| crystal | space group | system | theory | remark | calculated lowest direct bandgap [eV] | observed |
|---|---|---|---|---|---|---|
| TeO2 (tellurium dioxide) | Aea2, No. 41 | - | PBEsol+D3(BJ) | doubtful: it relaxed to a cell whose proportions differ from the given one's by over 8% | 1.368 | TeO2 (alpha-TeO2 (paratellurite), P41212): smallest direct gap = 3.79 eV (powder, diffuse reflectance spectroscopy) |
| InCu3S2 (indium copper sulfide) | C2/m, No. 12 | - | HSE | - | 1.356 | - |
| baddeleyite-type titania | - | - | r2SCANh | - | 3.688 | TiO2 (anatase, I41/amd): smallest direct gap = 3.5 eV |
| delafossite silver indium oxide | R-3m, No. 166 | (11-20)-plane biaxial strain: +1.6% | r2SCAN-L | - | 1.056 | unstrained AgInO2 (3-layer polytype, R-3m): smallest direct gap = 3.0 eV (powder, diffuse reflectance) |
| NaHS (sodium bisulfide) | P2_1/m, No. 11 | - | AM05 | - | 3.131 | - |
| LaY3Pd4O10 (lanthanum yttrium palladium oxide) | Pm, No. 6 | (001)-plane biaxial strain: +1.2% | TASK | - | 1.653 | - |
| MgZnO2 (magnesium zinc oxide) | Pmmn, No. 59 | - | mBJ | - | 4.801 | MgZnO2 (alloy, P63mc): band gap = 4.5 eV (film) |
| Al5As4Sb | Imm2, No. 44 | - | MN15 | - | 2.827 | - |